{"formula": "CdIn2", "sg": "Fm-3m", "xc": "r²SCAN", "elastic constant C44 [GPa]": 7.01, "Drude plasma energy (mean over directions) [eV]": 7.984, "resistivity times mean free path, ρλ (mean over directions) [10⁻¹⁶ Ω m²]": 10.23, "Poisson's ratio (Hill average)": 0.429, "longitudinal speed of sound in a polycrystal [km/s]": 2.657, "transverse speed of sound in a polycrystal [km/s]": 0.939}
{"formula": "α-molybdenum diboride", "case": "lattice parameters set to NbB2 values", "xc": "PET-MAD-S 1.6 (machine-learned potential)", "elastic constant C44 [GPa]": 101.8, "Poisson's ratio (Hill average)": 0.210, "longitudinal speed of sound in a polycrystal [km/s]": 6.720, "transverse speed of sound in a polycrystal [km/s]": 4.073, "elastic Debye temperature [K]": 636.8, "lab value": "unstrained MoB2 (phase not stated): Debye temperature = 534 K (calorimetric, low temperature, acoustic modes only convention, low-temperature heat capacity)"}
{"formula": "ZnLa", "sg": "Pm-3m", "case": "on the lattice of MgLa", "xc": "GGA-PBEsol", "elastic constant C44 [GPa]": 23.46, "Drude plasma energy (mean over directions) [eV]": 4.066, "resistivity times mean free path, ρλ (mean over directions) [10⁻¹⁶ Ω m²]": 13.45, "Poisson's ratio (Hill average)": 0.180, "longitudinal speed of sound in a polycrystal [km/s]": 2.995, "transverse speed of sound in a polycrystal [km/s]": 1.871}
{"formula": "Ta3MoC2", "sg": "P3m1", "xc": "PET-MAD-S 1.6 (machine-learned potential)", "elastic constant C44 [GPa]": 80.50, "Poisson's ratio (Hill average)": 0.305, "longitudinal speed of sound in a polycrystal [km/s]": 5.353, "transverse speed of sound in a polycrystal [km/s]": 2.837, "elastic Debye temperature [K]": 396.8}
{"formula": "CdAg", "sg": "Pm-3m", "case": "lattice parameters set to MgAg values", "xc": "LAK", "elastic constant C44 [GPa]": 59.50, "Poisson's ratio (Hill average)": 0.382}
{"formula": "Mg3Bi2", "sg": "P-3m1", "case": "on the lattice of Mg3Sb2", "xc": "GGA-PBE", "elastic constant C44 [GPa]": 19.38, "Poisson's ratio (Hill average)": 0.333, "longitudinal speed of sound in a polycrystal [km/s]": 3.515, "transverse speed of sound in a polycrystal [km/s]": 1.758, "elastic Debye temperature [K]": 197.1, "lab value": "unstrained Mg3Bi2 (P-3m1): longitudinal speed of sound = 3.12 km/s (polycrystal, resonant ultrasound spectroscopy), transverse speed of sound = 1.52 km/s, Debye temperature = 175 K (single crystal, calorimetric, T^3 term of low-temperature heat capacity)"}
{"formula": "LiPt", "sg": "P-6m2", "xc": "PET-OMAD-S (machine-learned potential)", "elastic constant C44 [GPa]": 34.63, "Poisson's ratio (Hill average)": 0.287, "longitudinal speed of sound in a polycrystal [km/s]": 4.138, "transverse speed of sound in a polycrystal [km/s]": 2.260, "elastic Debye temperature [K]": 315.7}
{"formula": "titanium mononitride", "case": "lattice parameters set to TiC values", "xc": "GGA-PBEsol", "elastic constant C44 [GPa]": 159.5, "Poisson's ratio (Hill average)": 0.203, "longitudinal speed of sound in a polycrystal [km/s]": 9.355, "transverse speed of sound in a polycrystal [km/s]": 5.712, "elastic Debye temperature [K]": 874.6, "lab value": "unstrained TiN (Fm-3m): Poisson's ratio = 0.25, longitudinal speed of sound = 9.4 km/s (Brillouin scattering), transverse speed of sound = 5.72 km/s (Brillouin scattering), Debye temperature = 650 K; unstrained TiN (cubic, Fm-3m): C44 = 163 GPa"}
{"formula": "osmium(IV) oxide", "sg": "P42/mnm", "xc": "PET-OMAD-S (machine-learned potential)", "elastic constant C44 [GPa]": 90.65, "Poisson's ratio (Hill average)": 0.369}
{"formula": "Ta2CuAl5", "sg": "P4/mmm", "xc": "PET-OMAD-S (machine-learned potential)", "elastic constant C44 [GPa]": 88.11, "Poisson's ratio (Hill average)": 0.240, "longitudinal speed of sound in a polycrystal [km/s]": 5.522, "transverse speed of sound in a polycrystal [km/s]": 3.228, "elastic Debye temperature [K]": 428.9}
{"formula": "Na", "sg": "Im-3m", "case": "at 6 GPa", "xc": "LDA", "elastic constant C44 [GPa]": 12.43, "Poisson's ratio (Hill average)": 0.405, "lab value": "Na (Im-3m) at ambient pressure: C44 = 4.2 GPa (300 K), Poisson's ratio = 0.34"}
{"formula": "In3STe2", "sg": "P-3m1", "xc": "PET-OMAD-S (machine-learned potential)", "elastic constant C44 [GPa]": 20.44, "Poisson's ratio (Hill average)": 0.347, "longitudinal speed of sound in a polycrystal [km/s]": 3.335, "transverse speed of sound in a polycrystal [km/s]": 1.614, "elastic Debye temperature [K]": 180.9}
{"formula": "SnSiO4", "sg": "I41/a", "xc": "PET-OMAD-S (machine-learned potential)", "elastic constant C44 [GPa]": 51.59, "Poisson's ratio (Hill average)": 0.342, "longitudinal speed of sound in a polycrystal [km/s]": 6.996, "transverse speed of sound in a polycrystal [km/s]": 3.432, "elastic Debye temperature [K]": 536.8}
{"formula": "AlB2-type tantalum diboride", "sg": "P6/mmm", "xc": "PET-OMAD-S (machine-learned potential)", "elastic constant C44 [GPa]": 222.2, "highest zone-centre vibration of the computed cell [cm⁻¹]": 787.4, "Poisson's ratio (Hill average)": 0.223, "longitudinal speed of sound in a polycrystal [km/s]": 6.415, "transverse speed of sound in a polycrystal [km/s]": 3.829, "elastic Debye temperature [K]": 605.9, "lab value": "Debye temperature = 545 K"}
{"formula": "magnesium metagermanate", "sg": "R-3c", "xc": "PET-MAD-S 1.6 (machine-learned potential)", "elastic constant C44 [GPa]": 56.85, "Poisson's ratio (Hill average)": 0.248, "longitudinal speed of sound in a polycrystal [km/s]": 6.697, "transverse speed of sound in a polycrystal [km/s]": 3.874, "elastic Debye temperature [K]": 577.9, "lab value": "MgGeO3 (ilmenite structure, R-3): longitudinal speed of sound = 7.97 km/s (polycrystal), transverse speed of sound = 4.21 km/s (polycrystal)"}
{"formula": "CdHgTe2", "sg": "R3m", "xc": "GGA-PBEsol", "elastic constant C44 [GPa]": 12.19, "Poisson's ratio (Hill average)": 0.348, "longitudinal speed of sound in a polycrystal [km/s]": 2.973, "transverse speed of sound in a polycrystal [km/s]": 1.434, "elastic Debye temperature [K]": 147.5}
{"formula": "NiCu2Al", "sg": "F-43m", "xc": "GGA-PBEsol", "elastic constant C44 [GPa]": 127.2, "Poisson's ratio (Hill average)": 0.388}
{"formula": "rock-salt tantalum monocarbide", "case": "external pressure of 5 GPa", "xc": "LDA", "elastic constant C44 [GPa]": 189.4, "Poisson's ratio (Hill average)": 0.236, "longitudinal speed of sound in a polycrystal [km/s]": 6.860, "transverse speed of sound in a polycrystal [km/s]": 4.035, "elastic Debye temperature [K]": 604.5, "lab value": "TaC (B1, Fm-3m) at ambient pressure: C44 = 190 GPa (single crystal, neutron data); TaC (Fm-3m) at ambient pressure: Poisson's ratio = 0.25; TaC (NaCl type, Fm-3m) at ambient pressure: Debye temperature = 459 K (298 K, diffraction, X-ray Debye-Waller factors)"}
{"formula": "In2NP", "sg": "R3m", "xc": "PET-OMAD-S (machine-learned potential)", "elastic constant C44 [GPa]": 28.93, "Poisson's ratio (Hill average)": 0.322, "Vickers hardness (empirical estimate) [GPa]": 5.226, "longitudinal speed of sound in a polycrystal [km/s]": 4.829, "transverse speed of sound in a polycrystal [km/s]": 2.475, "elastic Debye temperature [K]": 303.2}
{"formula": "AuGaO2", "sg": "R-3m", "xc": "PET-OMAD-S (machine-learned potential)", "elastic constant C44 [GPa]": 34.36, "Poisson's ratio (Hill average)": 0.336, "longitudinal speed of sound in a polycrystal [km/s]": 4.893, "transverse speed of sound in a polycrystal [km/s]": 2.431, "elastic Debye temperature [K]": 355.2}
{"formula": "HfSiC2", "sg": "P-4m2", "xc": "GGA-PBEsol", "elastic constant C44 [GPa]": 18.91, "Poisson's ratio (Hill average)": 0.400, "longitudinal speed of sound in a polycrystal [km/s]": 5.547, "transverse speed of sound in a polycrystal [km/s]": 2.269, "elastic Debye temperature [K]": 325.1}
{"formula": "HfPd2Li", "sg": "Fm-3m", "xc": "GGA-PBEsol", "elastic constant C44 [GPa]": 37.12, "Poisson's ratio (Hill average)": 0.456}
{"formula": "rock-salt InSe", "sg": "Fm-3m", "xc": "GGA-PBEsol", "elastic constant C44 [GPa]": 13.11, "Poisson's ratio (Hill average)": 0.383, "longitudinal speed of sound in a polycrystal [km/s]": 3.486, "transverse speed of sound in a polycrystal [km/s]": 1.518, "elastic Debye temperature [K]": 175.7, "lab value": "InSe (hexagonal): Debye temperature = 190 K"}
{"formula": "B2NP", "sg": "P3m1", "xc": "GGA-PBEsol", "elastic constant C44 [GPa]": 166.8, "Poisson's ratio (Hill average)": 0.165, "Vickers hardness (empirical estimate) [GPa]": 28.81, "longitudinal speed of sound in a polycrystal [km/s]": 12.23, "transverse speed of sound in a polycrystal [km/s]": 7.744, "elastic Debye temperature [K]": 1234}
{"formula": "alpha-Ti", "sg": "P63/mmc", "xc": "PET-OMAD-S (machine-learned potential)", "elastic constant C44 [GPa]": 41.94, "Poisson's ratio (Hill average)": 0.309, "longitudinal speed of sound in a polycrystal [km/s]": 6.020, "transverse speed of sound in a polycrystal [km/s]": 3.167, "elastic Debye temperature [K]": 412.5, "lab value": "C44 = 46.7 GPa (hexagonal, single crystal, 293 K), Poisson's ratio = 0.34 (>99% pure), longitudinal speed of sound = 6130 m/s (293 K), transverse speed of sound = 3.1 km/s, Debye temperature = 415 K (α, A3)"}
{"formula": "TiWIrAl", "sg": "F-43m", "xc": "GGA-PBEsol", "elastic constant C44 [GPa]": 114.7, "Drude plasma energy (mean over directions) [eV]": 4.924, "resistivity times mean free path, ρλ (mean over directions) [10⁻¹⁶ Ω m²]": 7.796, "Poisson's ratio (Hill average)": 0.333, "longitudinal speed of sound in a polycrystal [km/s]": 5.130, "transverse speed of sound in a polycrystal [km/s]": 2.566}
{"formula": "Ba2PI", "sg": "R-3m", "xc": "PET-OMAD-S (machine-learned potential)", "elastic constant C44 [GPa]": 15.98, "Poisson's ratio (Hill average)": 0.267, "longitudinal speed of sound in a polycrystal [km/s]": 3.056, "transverse speed of sound in a polycrystal [km/s]": 1.722, "elastic Debye temperature [K]": 168.2}
{"formula": "beryllium sulphate", "sg": "I-4", "xc": "PET-OMAD-S (machine-learned potential)", "elastic constant C44 [GPa]": 42.19, "Poisson's ratio (Hill average)": 0.090, "longitudinal speed of sound in a polycrystal [km/s]": 5.733, "transverse speed of sound in a polycrystal [km/s]": 3.848, "elastic Debye temperature [K]": 547.5}
{"formula": "Ru2Pt", "sg": "P-3m1", "xc": "CHGNet 0.3.0 (machine-learned potential)", "elastic constant C44 [GPa]": 60.06, "Poisson's ratio (Hill average)": 0.381, "longitudinal speed of sound in a polycrystal [km/s]": 4.818, "transverse speed of sound in a polycrystal [km/s]": 2.110, "elastic Debye temperature [K]": 290.2}
{"formula": "metallic rhodium", "case": "external pressure of 15 GPa", "xc": "GGA-PBEsol", "elastic constant C44 [GPa]": 251.9, "Poisson's ratio (Hill average)": 0.268, "longitudinal speed of sound in a polycrystal [km/s]": 6.985, "transverse speed of sound in a polycrystal [km/s]": 3.934, "elastic Debye temperature [K]": 555.1, "lab value": "Rh (Fm-3m) at ambient pressure: C44 = 184 GPa (single crystal), longitudinal speed of sound = 6190 m/s, transverse speed of sound = 3470 m/s, Debye temperature = 480 K (compiled low-temperature limit); Rh (fcc, Fm-3m) at ambient pressure: Poisson's ratio = 0.26"}
{"formula": "WGeTi", "sg": "I4mm", "xc": "SevenNet-l3i5 (machine-learned potential)", "elastic constant C44 [GPa]": 81.26, "Poisson's ratio (Hill average)": 0.342, "longitudinal speed of sound in a polycrystal [km/s]": 5.226, "transverse speed of sound in a polycrystal [km/s]": 2.559, "elastic Debye temperature [K]": 342.1}
{"formula": "IrCuAl", "sg": "F-43m", "xc": "GGA-PBEsol", "elastic constant C44 [GPa]": 7.67, "Poisson's ratio (Hill average)": 0.475, "longitudinal speed of sound in a polycrystal [km/s]": 4.194, "transverse speed of sound in a polycrystal [km/s]": 0.912, "elastic Debye temperature [K]": 126.1}